Computed values

## tetragonal NbTiSr2O6 (P4/mmm)
GGA-PBE results
volume: 12.8 Å³/atom

## Zr4CN3 (Pm-3m)
GGA-PBE results
volume: 12.4 Å³/atom

## tetragonal Be2AgLiP2 (P4mm)
GGA-PBE results
volume: 13.9 Å³/atom

## tetragonal AgCu3Li4S4 (I-42m)
GGA-PBEsol results
volume: 14.7 Å³/atom

## In3GaTe4 (I-42m)
DFT-LDA results
volume: 28.6 Å³/atom

## cubic ordered YPtSn0.25Ge0.75 (P-43m)
MACE-MPA-0 (machine-learned potential) results
volume: 23.0 Å³/atom

## orthorhombic Pb3SSe2 (Immm)
r2SCAN meta-GGA results
volume: 28.5 Å³/atom

## orthorhombic VHf3N4 (Cmmm)
MACE-MPA-0 (machine-learned potential) results
volume: 11.1 Å³/atom

## rhombohedral ordered Cd0.2Zn0.8S (R3m)
GGA-PBEsol results
volume: 20.3 Å³/atom

## ZrSnS4 (P2/m)
PET-OMat-S+D3(BJ) (machine-learned potential) results
volume: 22.3 Å³/atom

## AgCuS (Pnma)
r2SCAN meta-GGA results
volume: 17.8 Å³/atom
observed: AgCuS (Pmc21): volume = 17.63 Å³/atom (120 K, diffraction)

## trigonal Al2NAs (P3m1)
SCAN results
volume: 15.9 Å³/atom

## orthorhombic BiOI (Pnma)
r2SCAN meta-GGA results
volume: 26.6 Å³/atom
observed: BiOI (P4/nmm): volume = 24.16 Å³/atom (diffraction)

## alpha-GaAsO4
GGA-PBEsol results
volume: 13.8 Å³/atom
observed: volume = 13.61 Å³/atom (173 K, diffraction)

## cubic perovskite CaSnO3 (Pm-3m)
GGA-PBEsol results
volume: 13.0 Å³/atom
observed: volume = 10.97 Å³/atom (diffraction)

## monoclinic Cd6SeSTe4 (Cm)
DFT-LDA results
volume: 30.8 Å³/atom